{"formula": "tetragonal tantalum dioxide fluoride", "sg": "P4/mmm, No. 123", "case": "-3.6% uniaxial strain parallel to [001]", "xc": "PET-MAD-S 1.6 (machine-learned potential)", "atomic volume [Å^3/atom]": 14.6}
{"formula": "hexagonal PbTaS2", "sg": "P6_3/mmc, No. 194", "case": "-0.8% (0001) biaxial strain", "xc": "DFT (PBE)", "remark": "doubtful", "near-Fermi-level density of states (DOS, window half-width ≈ 0.2 eV) [states/eV per atom]": 0.366, "strain energy per atom [meV/atom]": 1.523}
{"formula": "Sn3SeO6", "sg": "P-1", "xc": "DFT-LDA", "calculated minimum direct band gap [eV]": 1.817}
{"formula": "cubic tetramanganese nitride", "sg": "Pm-3m, No. 221", "xc": "SevenNet-0 (machine-learned potential)", "atomic volume [Å^3/atom]": 10.5, "lab value": "volume 11.57 Å³/atom (diffraction)"}
{"formula": "PbSrTiZrO6", "sg": "F-43m", "xc": "HSE06 hybrid DFT", "calculated band gap Eg [eV]": 4.02}
{"formula": "8H-ZnS", "sg": "P63mc", "case": "-4.5% biaxial strain in the (0001) plane", "xc": "PBEsol+D3(BJ)", "strain energy per atom [meV/atom]": 42.53, "average in-plane stress (σxx + σyy)/2 (tensile > 0) [GPa]": -8.120}
{"formula": "NbFeCo3Cu3", "sg": "P-4m2", "case": "-1.2% uniaxial strain along [001]", "xc": "PET-OMat-S (machine-learned potential)", "atomic volume [Å^3/atom]": 12.1}
{"formula": "trigonal CrMnP2", "sg": "P-3m1, No. 164", "case": "keeping the MnVP2 lattice", "xc": "r2SCAN meta-GGA", "near-Fermi-level density of states (DOS, window half-width ≈ 0.2 eV) [states/eV per atom]": 0.658, "average vF [10⁵ m/s]": 2.348, "spin polarization near EF [%]": -21.80, "largest on-site spin moment [μB]": 2.562}
{"formula": "rhombohedral InScN2", "sg": "R-3m, No. 166", "xc": "r2SCAN meta-GGA", "harmonic average of the effective mass of holes over crystal directions [m0]": 0.424}
{"formula": "TaNb3P4", "sg": "C2/m", "xc": "DFT (PBE)", "ΔEf [eV/atom]": -0.62}
{"formula": "tetragonal Zn2SnMgO4", "sg": "P-42m, No. 111", "case": "-0.8% uniaxial strain parallel to [001]", "xc": "DFT (PBE)", "remark": "doubtful", "conduction-band effective mass [m0]": 0.42}
{"formula": "TlSe-type GaInSe2", "case": "-3% (100) biaxial strain", "xc": "PET-OMAD-S (machine-learned potential)", "atomic volume [Å^3/atom]": 23.7}